HSE06 hybrid DFT predicts that yuanjiangite (AuSn) (+1% strain along [112̄0], no Poisson relaxation) has a DOS near E_F (about ±0.2 eV) of 0.306 states/eV per atom, a mean magnitude of the group velocity on the Fermi surface of 12.59 10⁵ m/s, a strain-induced change in total energy of 0.844 meV atom⁻¹ and a uniaxial stress σ (positive in tension) of 1.203 GPa. GGA-PBEsol predicts that rock-salt ScS (space group Fm-3m) (-2.25% uniaxial strain along [001]) has a V/N of 16.7 Å³ per atom. In the lab, unstrained ScS (Fm-3m) shows a volume of 17.23 Å³/atom (diffraction). GGA-PBEsol predicts that YCuOS (space group P4/nmm) has a direction-averaged n(0) of 2.731. GGA-PBEsol predicts that K2RbBiF6 (space group R3) (+3% biaxial strain in the (11-20) plane) has a static k value of 6.7. GGA-PBEsol predicts that Ge3SiO8 (space group C2/m) has a G_H of 149.1 GPa, an isotropic Young's modulus in the Voigt–Reuss–Hill (VRH) scheme of 372.0 GPa, a Voigt-Reuss-Hill Poisson ratio ν_VRH of 0.247, a longitudinal sound speed in the polycrystalline material of 8.795 km s⁻¹ and a polycrystalline transverse sound velocity of 5.097 km s⁻¹. HSE06 hybrid DFT predicts that HfZr₂Ni (space group P4/mmm) has a DOS near E_F (about ±0.2 eV) of 0.772 states/eV per atom and a mean magnitude of the group velocity on the Fermi surface of 3.467 10⁵ m/s. WC predicts that MnIrCoGe (space group F4̄3m) (under 6 GPa) has a DOS near E_F (about ±0.2 eV) of 0.268 states/eV per atom, a mean magnitude of the group velocity on the Fermi surface of 5.693 10⁵ m/s, a spin polarisation in the vicinity of the Fermi level of 97.66 % and a highest spin moment of any atom of 3.234 Bohr magnetons. SevenNet-0 (machine-learned potential) gives LaCr₂Si₂C (space group P4/mmm) a min. optical phonon freq. at Γ (imag. as negative) of 100.1 cm⁻¹. DFT-LDA gives AuInS₂ (space group R3̄m) a formation energy from the elements of -0.43 eV/atom. r2SCAN meta-GGA predicts that Ni5Sn (space group R32) has a DOS near E_F (about ±0.2 eV) of 1.265 states/eV per atom. GGA-PBEsol predicts that BaRuP (space group P4/nmm) has a min. optical phonon freq. at Γ (imag. as negative) of 62.31 cm⁻¹, a basal-plane resistivity due to electron-phonon scattering at 300 K of 46.01 μΩ-cm, a c-axis resistivity due to electron-phonon scattering at 300 K of 56.42 μΩ-cm, an electron-phonon coupling strength λ of 0.268 and an electron MFP at 300 K of 5.993 nm. MACE-MPA-0 (machine-learned potential) predicts that InGa₂AlO₆ (space group R3̄) has a G_H of 82.56 GPa, an isotropic Young's modulus in the Voigt–Reuss–Hill (VRH) scheme of 211.2 GPa, an elastic stiffness c11 of 346.8 GPa, an elastic stiffness c12 of 144.5 GPa, an elastic stiffness c13 of 65.42 GPa and an elastic stiffness c33 of 239.9 GPa. PBEsol+D3 gives Al₄SeS₅ (space group Cm) (remark: doubtful: it includes the strain energy of another functional's geometry) a formation energy referenced to the P3m1 phases of Al₂Se₃ and Al₂S₃ of 1.635 meV atom⁻¹. DFT-LDA predicts that Ti₄GaC₂Se (space group P6̄m2) has a DOS near E_F (about ±0.2 eV) of 0.263 states/eV per atom. B3PW91 predicts that Cu3PS4 (space group Pmn21) has a calculated bandgap of 2.64 eV. r2SCAN+D3(BJ)-ATM gives InGeO₃ (space group P3̄1m) a formation energy from the elements of -1.69 eV/atom. r2SCAN meta-GGA predicts that Mg₂ZnHg₃Se₃Te₃ (space group Cm) has a CBM effective mass of 0.06 m₀. r2SCAN meta-GGA predicts that L10 MnPd (space group P4/mmm) (remark: not the ground state) has a V/N of 15.0 Å³ per atom. Experiment gives it a volume of 14.84 Å³/atom (diffraction). MACE-MPA-0 (machine-learned potential) gives PbO2 (space group Pnnm) (remark: without LO-TO splitting) a highest optical phonon frequency at Γ of 600 cm⁻¹. When PbO2 (P42/mnm) is measured, the highest zone-centre phonon is 653 cm⁻¹ (Raman). rev-vdW-DF2 gives Li₄GaBr₅ (space group I4/m) (remark: doubtful: it includes the strain energy of another functional's geometry) a formation energy from the elements of -1.53 eV/atom. GGA-PBEsol gives NiSnF₆ (space group R3̄) (uniaxial [0001] strain of -2%) (remark: without LO-TO splitting) a highest optical phonon frequency at Γ of 579 cm⁻¹. SCAN+rVV10 predicts that zinc diphosphide (space group Pna2₁) has a CBM effective mass of 0.47 m₀. GW (G0W0 from r2SCAN) gives BeHg₃TeS₃ (space group R3m) a calculated bandgap of 1.19 eV. WC gives Ca₂TeCl₂ (space group P3̄m1) a G_H of 16.25 GPa, an isotropic Young's modulus in the Voigt–Reuss–Hill (VRH) scheme of 42.78 GPa, an elastic stiffness c11 of 63.08 GPa, an elastic stiffness c12 of 29.64 GPa and an elastic stiffness c13 of 34.58 GPa. r2SCAN meta-GGA predicts that Rb₄SiCN₄ (space group C2/m) (same cell size and shape as K₄SiCN₄) has a min. optical phonon freq. at Γ (imag. as negative) of 32.36 cm⁻¹, a mean electronic dielectric constant ε_∞ of 3.118 and a direction-averaged n(0) of 1.766. HSEsol+SOC gives Mo₂RhC (space group P6₃/mmc) a DOS near E_F (about ±0.2 eV) of 0.562 states/eV per atom. LDA+U gives BaSrW2O8 (space group I-4m2) a mean electronic dielectric constant ε_∞ of 3.188, a direction-averaged n(0) of 1.786 and a refractive index difference n_e − n_o of 0.104. MACE-MPA-0 (machine-learned potential) predicts that Zr₄CO₃ (space group P2/m) (remark: doubtful: it relaxed to a cell whose proportions differ from the given one's by over 8%) has a formation energy from the elements of -2.12 eV/atom. HSE06 hybrid DFT gives MnNi₂Zn₄ (space group R3̄m) a DOS near E_F (about ±0.2 eV) of 0.207 states/eV per atom, a spin polarisation in the vicinity of the Fermi level of 2.43 % and a highest spin moment of any atom of 4.242 Bohr magnetons. SOGGA gives MgGeZn₃O₅ (space group Imm2) a V/N of 12.6 Å³ per atom. r2SCAN+rVV10 predicts that laitakarite (Bi₄Se₃) has a unit-cell parameter a of 4.270 Å, a unit-cell parameter c of 40.78 Å, a volumetric mass density of 8.300 g/cc and a ⟨d_NN⟩ of 2.950 Å. Measurements on Bi4Se3 (R-3m) find a = 4.27, c = 39.9 Å (single crystal). GGA-PBEsol predicts that Hf₂MoCN₂ (space group Imm2) has a longitudinal sound speed in the polycrystalline material of 6.258 km s⁻¹, a polycrystalline transverse sound velocity of 3.522 km s⁻¹ and a θ_D from elastic constants of 521.9 K.